First-principles data

| crystal | symmetry | case | expt. | method | calculated band gap [eV] |
|---|---|---|---|---|---|
| Sn$_3$GeO$_8$ | Cmmm | - | - | DFT-HSE06 | 2.9 |
| CdZn$_4$O$_5$ | I$\bar{4}$m2 | - | - | DFT-HSE06 | 1.9 |
| GaPTe3Se | P1 | - | - | r²SCANh | 1.2 |
| VPd | P4/mmm | - | - | DFT (LDA) | 0.0 |
| Sc$_3$Sn | P6$_3$/mmc | - | - | WC | 0.0 |
| Nb$_3$Mo$_4$ | R3m | - | - | DFT-PBEsol | 0.0 |
| Cu$_2$IrZn | P4/mmm | - | - | HSE03 | 0.0 |
| Li$_2$SnGeS$_4$ | I$\bar{4}$2m | - | - | rSCAN | 2.1 |
| W2Mo4C5Si | P3m1 | - | - | DFT-PBEsol | 0.0 |
| AgIr$_7$ | P4/mmm | -1% biaxial strain parallel to (110) | - | WC | 0.0 |
| germanium oxide (GeO$_2$) | Ima2 | +2% uniaxial deformation along [100] | unstrained GeO2 (amorphous): optical gap = 5.63 eV | DFT-PBEsol | 3.6 |
| Y$_3$Pd$_2$Al | P4/mmm | - | - | DFT-r2SCAN | 0.0 |
| wurtz-stannite Ag$_2$CdSiS$_4$ | - | +0.8% biaxial strain parallel to (010) | unstrained Ag2CdSiS4 (Pmn21): band gap = 2.56 eV (powder, diffuse reflectance) | DFT (LDA) | 0.9 |
| AsSBr | P$\bar{1}$ | 6 GPa | AsSBr (phase not stated) at ambient pressure: optical gap = 2.67 eV (absorption edge) | optB88-vdW | 1.2 |
| CdHg2Zn2Se5 | I-4m2 | - | - | DFT-HSE06 | 1.0 |
| Ti2BP | P63/mmc | - | - | DFT-HSE06 | 0.0 |
| Mg4Zn3O7 | I4/mmm | -1.5% biaxial strain in the (001) plane | - | DFT-r2SCAN | 2.4 |
| Cs$_2$TiSe$_3$ | Cmcm | - | - | DFT-r2SCAN | 1.2 |
| Ge5SiN8 | R-3m | - | - | DFT-HSE06 | 3.5 |
| perovskite lanthanum scandium oxide | - | - | band gap = 6.0 eV (onset of optical conductivity) | MN15-L | 5.1 |
| Al$_5$As$_2$Sb$_3$ | I$\bar{4}$m2 | - | - | MS0 | 1.3 |
| In$_5$P$_2$AsBi$_2$ | R3m | lattice parameters set to In$_5$P$_2$AsSb$_2$ values | - | DFT-HSE06 | 0.0 |
| TiMo$_6$Ga | Amm2 | - | - | HSE03+SOC | 0.0 |
| K$_3$F$_2$Br | Immm | +1.5% uniaxial deformation along [100] | - | DD-r²SCANH | 8.4 |